First-principles data

crystal  space group  system  theory  remark  CBM effective mass [m0]  measured
sarcopside-type Ni₃O₈P₂  -  -  PBEsol  doubtful  5.44  -
Mg₂O₁₀Sn₃Ti  Cm  -  PBE  -  0.46  -
ordered Mg₀.₂Zn₀.₈O  Cm  -  PBE  -  0.19  -
zinc-blende AsGa  -  -1.6% biaxial strain in the (001) plane  GLLB-SC  -  0.03  unstrained AsGa (zinc blende, F-43m): electron mass 0.067 m_e (literature value)
α-AlNaO₂  R3̄m  -2.4% biaxial strain in the (0001) plane  PBE+D3  -  0.40  -
HfSi5N8  I-4  -  PBEsol  -  0.82  -
PbO  -  sheet, -1.2% uniaxial strain in its plane, at right angles to a shortest lattice vector  PBE  -  0.40  -
Ba₃O₉Ti₂Zr  Pmm2  -  r2SCAN  -  0.81  -
AuCl₆Na₂Y  Fm3̄m  at 2 GPa  GLLB-SC  doubtful  0.53  -
CdO₂Sn  P4/nmm  -  rev-vdW-DF2  -  0.55  -
HgPb₃S₄  R3̄m  -  PBEsol  doubtful  0.17  -
W4S5Se3  Cm  -  PBE+D3(BJ)  doubtful  0.49  -